{"compound": "monoclinic Ca2Sn3O8", "space_group": "C2/m, monoclinic", "method": "DFT-LDA", "formation energy [eV atom⁻¹]": -2.5}
{"compound": "tetragonal Ag2RhCu", "space_group": "P4mm, tetragonal", "method": "PET-OMat-S (machine-learned potential)", "formation energy [eV atom⁻¹]": 0.1}
{"compound": "SnZn3SSe3", "space_group": "Pmm2", "method": "vdW-DF3-opt2", "formation energy [eV atom⁻¹]": -0.5}
{"compound": "tetragonal CuTlSe2", "space_group": "P-4m2, tetragonal", "method": "rMS-RPBEl", "formation energy [eV atom⁻¹]": -0.1, "experiment": "CuTlSe2 (I-42d): formation enthalpy = -97.22 kJ/mol (298 K, EMF with liquid electrolyte)"}
{"compound": "trigonal HfCr2SiC4", "space_group": "P3m1, trigonal", "method": "DFT (r2SCAN)", "formation energy [eV atom⁻¹]": 0.2}
{"compound": "LaY2NO2", "space_group": "P-3m1", "method": "hybrid DFT (HSE06)", "remark": "doubtful: it includes the strain energy of another functional's geometry", "formation energy [eV atom⁻¹]": -2.6}
{"compound": "Ba2Se2S", "space_group": "P-1", "method": "DFT (PBEsol)", "formation energy [eV atom⁻¹]": -1.6}
{"compound": "monoclinic ordered AlAs0.2Sb0.8", "space_group": "Cm, monoclinic", "method": "DFT-LDA", "formation energy [eV atom⁻¹]": -0.2}
{"compound": "LiInS2", "space_group": "P3m1", "method": "hybrid DFT (HSE06)", "formation energy [eV atom⁻¹]": -1.0}
{"compound": "orthorhombic Mg4CdSSe4", "space_group": "Imm2, orthorhombic", "method": "DFT (PBEsol)", "formation energy [eV atom⁻¹]": -1.1}
{"compound": "trigonal InGeO3", "space_group": "P-31m, trigonal", "method": "DFT (r2SCAN)", "formation energy [eV atom⁻¹]": -1.7}
{"compound": "tetragonal ZrPt2Zn", "space_group": "P4/mmm, tetragonal", "method": "DFT (PBEsol)", "formation energy [eV atom⁻¹]": -0.7}
{"compound": "orthorhombic Pd6CuAu2Zn3", "space_group": "Cmmm, orthorhombic", "method": "AM05", "remark": "doubtful: it includes the strain energy of another functional's geometry", "formation energy [eV atom⁻¹]": -0.4}
{"compound": "ZrV2S4Se2", "space_group": "P-3m1", "method": "rVV10", "formation energy [eV atom⁻¹]": -1.1}
{"compound": "tetragonal PbCdSe2", "space_group": "P4/nmm, tetragonal", "method": "DFT (r2SCAN)", "formation energy [eV atom⁻¹]": -0.6}
{"compound": "hexagonal Mg2V3O8", "space_group": "P63mc, hexagonal", "method": "DFT (PBEsol)", "remark": "doubtful: the cells may differ in a second way, such as a distortion that only some of them made, so their differences needn't come from the stated change", "formation energy [eV atom⁻¹]": -2.5}